Within PBEsol, 2H-ScCuO2 (space group P6_3/mmc, #194) is found to have a volume of 12.6 Å³/atom. When ScCuO2 (P63/mmc) is measured, the volume is 12.78 Å³/atom (200 K, diffraction).
Within PBEsol, Cd2ZnSe3 (space group I-4m2, #119) is found to have a theoretical smallest direct gap of 0.616 eV. In experiments on Cd2ZnSe3 (alloy, P63mc), the band gap is 1.99 eV (295 K, photoluminescence).
GaBP2 (space group P3m1) (+1% biaxial strain in the (0001) plane) was studied in HSE06@PBE, where its theoretical smallest direct gap equals 1.746 eV.
Cu (space group Fm-3m) (at 12 GPa) was studied in PBE, where its volume equals 11.1 Å³/atom. Measurements on Cu (Fm-3m) at ambient pressure find a volume of 11.60 Å³/atom (diffraction).
Within PBEsol, Ga2Ge (space group I4/mcm, #140) is found to have a lowest optical phonon at the zone centre (negative if imaginary) of -26.61 cm⁻¹.
MgCd2Se3 (space group I-4m2, #119) was studied in HSE06@PBE, where its theoretical band gap equals 2.02 eV.
Within PBEsol, fluorite-type LaH2 (space group Fm-3m, #225) (under 5 GPa pressure) is found to have a phonon-limited resistivity at 300 K of 14.8 μΩ cm. In the lab, LaH2 (Fm-3m) at ambient pressure shows a resistivity of 30 μΩ cm (295 K).
Within PBE, Ba2ZnN2 (space group I4/mmm) is found to have a theoretical smallest direct gap of 0.610 eV.
ZrWC2 (space group P-6m2, #187) was studied in LDA (remark: doubtful: it includes the strain energy of another functional's geometry), where its formation energy equals -0.50 eV/atom.
Pt2Si (space group I4/mmm, #139) (under uniaxial strain of +2.25% in the [100] direction, other dimensions fixed) was studied in PBEsol, where its mean distance to the nearest neighbour equals 2.468 Å, its shortest distance from Pt to its first shell of neighbours equals 2.468 Å and its longest distance from Pt to its first shell of neighbours equals 2.987 Å.
Within GW (G0W0 from PBE), cubic BAs (space group F-43m) (at 6 GPa) is found to have a theoretical band gap of 1.74 eV. As measured, BAs (cubic (zinc blende), F-43m) at ambient pressure has a band gap of 1.82 eV (single crystal, 300 K, UV-visible absorption).
Pt (under biaxial strain of +1.2% in the (001) plane) was studied in r²SCAN, where its phonon-limited resistivity at 300 K equals 11.0 μΩ cm. Experimentally, unstrained Pt (fcc, Fm-3m) has a resistivity of 9.83 μΩ cm (293 K).